Simulation summary

PET-OMat-S (machine-learned potential) predicts that TaNbV2N4 (Pm) (+0.75% uniaxial strain along [100]) has a V/N of 9.9 Å³ per atom.
PBEsol+U gives HfZr2TiO8 (P2) (P2 order with 25% unlike pairs) a V/N of 13.5 Å³ per atom.
MACE-MPA-0 (machine-learned potential) gives ordered PbS₀.₅Se₀.₅ (P2₁/m) (-2.4% uniaxial strain along [001]) a V/N of 28.5 Å³ per atom.
LDA gives CuSe (cupric selenide) (P4/nmm) a V/N of 17.9 Å³ per atom. When CuSe (P63/mmc) is measured, the volume is 19.31 Å³/atom (diffraction).
r²SCAN gives Ge2SSe (R-3m) a V/N of 20.7 Å³ per atom.
r²SCAN predicts that IrCo3Si8 (R-3m) (at 7.5 GPa) has a V/N of 12.7 Å³ per atom.
PET-MAD-S 1.6 (machine-learned potential) predicts that ordered Ge₀.₃Si₀.₇ (Imm2) (at 4 GPa) has a V/N of 20.0 Å³ per atom.
r2SCAN+rVV10 gives CdCl₂ (cadmium dichloride) (Ibam) a V/N of 26.7 Å³ per atom. Experimentally, CdCl2 (R-3m) has a volume of 24.94 Å³/atom (diffraction).
PBEsol gives MnGaS2I (P2/m) a V/N of 23.5 Å³ per atom.
PBEsol predicts that Ge3Si5 (Pmm2) (+3% biaxial strain in the (001) plane) has a V/N of 21.8 Å³ per atom.
MACE-MPA-0 (machine-learned potential) predicts that NiAl₉ (P-6m2) has a V/N of 15.7 Å³ per atom.
PET-MAD-S 1.6 (machine-learned potential) gives CuIn₄ (I4/mmm) (+1% uniaxial strain along [001]) (remark: doubtful: it relaxed to a cell whose proportions differ from the given one's by over 8%) a V/N of 22.4 Å³ per atom.
PET-MAD-S 1.6+D3(BJ) (machine-learned potential) predicts that demicheleite-(Cl) (BiSCl) (Pnma) (+2% uniaxial strain along [010]) has a V/N of 25.9 Å³ per atom. As measured, unstrained BiSCl (Pnma) has a volume of 25.79 Å³/atom (diffraction).
PBEsol gives Al3GaH12 (R-3m) a V/N of 11.6 Å³ per atom.
LDA gives ordered Ge₀.₉Si₀.₁ (R3m) (+2.4% biaxial strain in the (0001) plane) a V/N of 22.8 Å³ per atom.
PBEsol gives ordered AlAs₀.₅Sb₀.₅ (P3m1) (-2% biaxial strain in the (0001) plane) a V/N of 25.1 Å³ per atom.
PBE predicts that Ba₃SnTi₂O₉ (P4/mmm) (+0.5% biaxial strain in the (100) plane) has a V/N of 13.6 Å³ per atom.
PBEsol predicts that ordered Ba₀.₅Ca₀.₅TiO₃ (P4/mmm) (+1.5% biaxial strain in the (001) plane) has a V/N of 12.2 Å³ per atom.
PBE predicts that HfTi₂VSe₈ (P2) has a V/N of 24.6 Å³ per atom.
SevenNet-l3i5 (machine-learned potential) gives BaCaHf2O6 (P4/mmm) a V/N of 14.3 Å³ per atom.
r²SCAN gives TaMoN₂ (P3m1) (+0.5% uniaxial strain along [0001]) a V/N of 10.4 Å³ per atom.
PBEsol gives B2 AuCd (Pm-3m) (+2.4% biaxial strain in the (001) plane) (remark: doubtful: the k-mesh, or the interpolation on it, may be too coarse) a V/N of 18.4 Å³ per atom. In experiments on unstrained AuCd (Pm-3m), the volume is 18.30 Å³/atom (diffraction).
MACE-MPA-0 (machine-learned potential) predicts that VAg₃ (Pm-3m) (-0.5% uniaxial strain along [111]) has a V/N of 17.6 Å³ per atom.
rSCAN predicts that ordered Ga₀.₅Al₀.₅N (R3m) has a V/N of 11.1 Å³ per atom.
r²SCAN predicts that ordered W₀.₇₅Mo₀.₂₅O₃ (I4mm) (-1.6% uniaxial strain along [110]) has a V/N of 14.0 Å³ per atom.
LAK gives GeSnO₃ (Amm2) a V/N of 13.6 Å³ per atom.
r²SCAN predicts that ordered Ga₀.₅Al₀.₅As₀.₂₅Sb₀.₇₅ (R3m) (-1.5% uniaxial strain along [0001]) has a V/N of 27.2 Å³ per atom.
PBEsol gives Ga₃P₂As (P3m1) a V/N of 21.4 Å³ per atom.
PBE+D3(BJ) predicts that 3R-tungsten(IV) sulfide (-1.5% biaxial strain in the (0001) plane) has a V/N of 17.0 Å³ per atom. As measured, unstrained WS2 (R3m) has a volume of 17.74 Å³/atom (diffraction).
PET-OMat-S (machine-learned potential) predicts that NiZnSe2 (R-3m) (-2.4% biaxial strain in the (0001) plane) has a V/N of 17.0 Å³ per atom.
PET-OMAD-S (machine-learned potential) predicts that Al₃PAs₂ (Imm2) has a V/N of 22.0 Å³ per atom.
PET-OMAD-S (machine-learned potential) gives Ti₂PBr (P-6m2) (+1% biaxial strain in the (0001) plane) a V/N of 16.4 Å³ per atom.